DFT results

HSE12s run on Pd7Pt3Fe2 in C2/m, shear strain of +5.4% between the [010] and [100] directions finished: magnetic moment = 0.93 μB/atom
PET-OMat-S (machine-learned potential) run on PtCo4Ni3 in P3m1 (remark: without LO-TO splitting) finished: highest zone-center phonon = 279 cm-1
RPA@r2SCAN run on V2CTe in P63/mmc finished: formation energy = -0.33 eV/atom
PBEsol run on wurtzite MgS, starting from the wurtzite structure (remark: doubtful: two programs disagree under PBEsol; without LO-TO splitting) finished: highest zone-center phonon = 339 cm-1 [experiment: MgS (Fm-3m): highest zone-centre phonon = 240 cm⁻¹ (infrared spectroscopy)]
vdW-DF3-opt2 run on NiZr2AsP in P63/mmc finished: volume = 16.6 Å³/atom
HSE06+D3(BJ) run on Sc2GeAt2 in R-3m finished: calculated smallest direct gap = 1.320 eV
PBEsol run on CdAlAsTe in R3m (remark: without LO-TO splitting) finished: highest zone-center phonon = 314 cm-1
PET-OMAD-S (machine-learned potential) run on GaIn5Sb6 in P3m1 finished: volume = 33.6 Å³/atom